First-principles data

According to r²SCAN+rVV10, Bi$_8$Se$_3$ in R$\bar{3}$m, rhombohedral has a shear modulus of 20 GPa and a Young modulus of 50 GPa.
According to r²SCAN, the (001) surface of ThOTe in P4/nmm has an E$_{surf}$ of 0.06 J m⁻².
According to a photovoltaic cell's simulation (drift-diffusion, with HSE06's gap and AMSET on r²SCAN's bands), HgMgSe$_2$ in Pmn2$_1$, orthorhombic has a η$_{PV}$ (450 nm laser illumination) of 27.2 %, a fill factor (FF) under a 450 nm laser of 83 %, a short-circuit current per unit incident power under 450 nm laser illumination of 346 mA/W and an open-circuit photovoltage under laser excitation at 450 nm of 0.95 V.
According to r²SCAN, Nb$_3$Se$_4$ in P6$_3$/m, hexagonal has a V/N of 22.0 Å³/atom. In experiments on it, the volume is 21.48 Å³/atom (diffraction).
According to a learned potential, harmonic, on a structure that the potential relaxed and DFT didn't, Co$_5$Ti$_3$ in Im$\bar{3}$m, cubic has a frequency of the softest zone-centre optic mode with a machine-learning interatomic potential (negative when imaginary) of 54 cm-1, a MLIP highest zone-center phonon frequency without the non-analytical correction of 315 cm-1, a lowest vibrational wavenumber among modes that double the unit cell (machine-learned force field, negative when imaginary) of 46 cm-1, a MLIP minimum phonon frequency ω$_{min}$ (negative if imaginary, otherwise 0) of 0 cm-1, an upper limit of the phonon spectrum predicted by an ML potential of 328 cm-1 and an average phonon frequency from a machine-learning interatomic potential of 187 cm-1.
At the GGA-PBEsol level, AlZnGdGe$_2$ in P3m1, trigonal shows a theoretical density of 6.48 g/cc, a ΔE vs. competing phases of 3 meV per atom and a N(E$_F$) of 0.14 per eV per atom.
According to G0W0 from HSE06, TiVO4 in P2/c (start: HSE06) has a G₀W₀(HSE06) fundamental gap of 1.75 eV, a G0W0/HSE06 lowest spin-allowed direct bandgap of 2.00 eV, a spin splitting of the conduction band edge (HSE06+G0W0) of 0.62 eV and a valence band edge spin splitting (HSE06+G0W0) of 1.64 eV.
According to r²SCAN+DMFT at 600 K with a fixed double counting, ZrNi3P2 in C2/m (double counting: fixed, bands: r2scan, kelvin: 600) has a magnetic-ion contribution to the states at the poorer edge of the DMFT gap (0 if there is no gap or a wide band sets it) of 0.00 %.
At the r²SCAN level, Ni$_2$Co$_2$MgY in Imm2, orthorhombic shows an E$_f$ of -0.19 eV/atom.
At the r²SCAN+rVV10 level, S in R$\bar{3}$, rhombohedral shows an E$_f$ of 0.04 eV/atom. Experiment gives S (monoclinic, P21/c) a formation enthalpy of 0.3 kJ/mol (298 K, relative to rhombic S).
According to r²SCAN, Ni$_2$Th in P6/mmm, hexagonal has an E$_f$ of -0.37 eV/atom.
According to r²SCAN, Al$_2$Te$_3$ in Cc, monoclinic has a shear modulus of 18 GPa and a Young modulus of 43 GPa.